Compound & Symmetry & System & Theory & Remark & Result & measured \\
\hline
Zr2SrBaO6 & #38 & - & BLYP & - & volume 15 Å³/atom & - \\
Al3N2As & #156 & - & DFT-PBEsol & - & density of states within about 0.2 eV of the Fermi level 0.182 states/eV per atom & - \\
Ge3Si7 & #160 & external pressure of 3 GPa & GFN1-xTB (tight binding) & - & volume 22 Å³/atom & - \\
Al3Ag2Ni & #123 & under biaxial strain of +0.75% in the (001) plane & DFT-PBE & - & lattice constant a 2.976 Å; lattice constant c 10.23 Å; density 6.514 g/cm³; mean distance to the nearest neighbour 2.661 Å; shortest distance from Al to its first shell of neighbours 2.511 Å; longest distance from Al to its first shell of neighbours 2.976 Å & - \\
GdLaB12 & #225 & uniaxially strained by +2% along [110], zero transverse strain & DFT-PBEsol & - & density of states within about 0.4 eV of the Fermi level 0.387 states/eV per atom; spin polarisation near the Fermi level -69.89 %; largest spin moment on one atom 6.616 μB; energy relative to the unstrained cell 3.800 meV/atom; uniaxial stress, positive in tension 6.194 GPa & - \\
In2Sc2YN5 & #8 & - & DFT-PBEsol & - & lattice constant a 10.82 Å; lattice constant b 3.279 Å; lattice constant c 7.969 Å; density 6.415 g/cm³; mean distance to the nearest neighbour 2.262 Å; β of the conventional cell 118.8 ° & - \\
SrAl4 & I4/mmm & - & DFT-PBEsol & - & volume 22 Å³/atom & - \\
chalcopyrite CdSiAs2 & #122 & under biaxial strain of +1.5% in the (001) plane & PBE+D3(BJ) & - & energy relative to the unstrained cell 2.626 meV/atom; mean in-plane stress, positive in tension 1.133 GPa & - \\
In & P6/mmm & - & DFT-PBE & - & lowest optical phonon at the zone centre (negative if imaginary) -44.03 cm⁻¹ & - \\
ZrHfLaNaO6 & #216 & - & DFT (r2SCAN) & - & theoretical band gap 3.2 eV & - \\
FePd & R-3m & -3% biaxial strain in the (10-10) plane & WC & - & net moment 1.6 μB/atom & unstrained Fe0.5Pd0.5 (alloy, Fm-3m): saturation moment per atom 1.604 μB \\
La2SSe2 & #187 & under biaxial strain of -0.5% in the (10-10) plane & PBE+D4 & - & volume 34 Å³/atom & - \\
GeSi3O8 & P-4 & +2% uniaxial strain along [100] & PET-OMAD-S (machine-learned potential) & - & volume 16 Å³/atom & - \\
VAlZn4O8 & #10 & uniaxial strain ε = +0.8% along [001] & DFT-PBE & - & energy relative to the unstrained cell 0.250 meV/atom; uniaxial stress, positive in tension 1.417 GPa & - \\
NiPd & #12 & - & DFT-PBEsol & - & shortest distance from Pd to another atom 2.551 Å & - \\
Ge5Si2C & P3m1 & - & TPSS & doubtful & density of states within about 0.2 eV of the Fermi level 0.061 states/eV per atom & - \\
WMoS2Se2 & P-6m2 & - & r²SCAN+D3(BJ) & - & bulk modulus 57 GPa & - \\
cubic PbF2 & - & under biaxial strain of -3% in the (111) plane & LAK & - & volume 17 Å³/atom & unstrained PbF2 (Fm-3m): volume 18.02 Å³/atom (diffraction) \\
AuPd3 & #221 & keeping the Ag3Au lattice & DFT-PBEsol & - & theoretical band gap 0.0 eV & - \\
ZnMg2O3 & #12 & under biaxial strain of -3% in the (010) plane & RPBE+D3 & - & theoretical smallest direct gap 3.591 eV & - \\
cubic perovskite MgKH3 & - & under biaxial strain of +1.5% in the (001) plane & DFT-PBEsol & - & energy relative to the unstrained cell 1.013 meV/atom; mean in-plane stress, positive in tension 1.160 GPa & - \\
PbSnCTe & R3m & +3% uniaxial strain along [11-20] & DFT-PBE & - & theoretical band gap 0.0 eV & - \\
CuSbOSe & #160 & - & DFT-PBEsol & - & energy of formation -0.5 eV/atom & - \\
MgZnTe2 & R3m & - & DFT-PBEsol & - & volume 31 Å³/atom & - \\
Nb4LiNa3O12 & #5 & - & DFT (r2SCAN) & - & shortest distance from O to its first shell of neighbours 1.873 Å; longest distance from O to its first shell of neighbours 2.285 Å & - \\
Te & #12 & - & DFT (r2SCAN) & - & mean Fermi velocity 5.779 10⁵ m/s & - \\
alpha-SnCsI3 & #221 & - & SCAN & doubtful: it includes the strain energy of another functional's geometry & energy of formation -1.2 eV/atom & - \\
AlInO3 & R-3c & on the lattice of ScInO3 & DFT-PBEsol & - & mean electron mass 0.16 m_e & - \\
Cr3NbTa4C4 & #6 & +1.8% shear deformation between [001] and [010] & PET-OMat-S (machine-learned potential) & - & energy relative to the unstrained cell 1.849 meV/atom; shear stress 2.586 GPa & - \\
ScGaN2 & #115 & - & GW (G₀W₀@PBE) & - & theoretical smallest direct gap 3.760 eV & - \\
AlGaIn2N4 & #156 & - & MACE-MPA-0 (machine-learned potential) & - & volume 13 Å³/atom & - \\
Sn2ZnMgO6 & #8 & - & rigid-ion Morse (force field) & - & volume 12 Å³/atom & - \\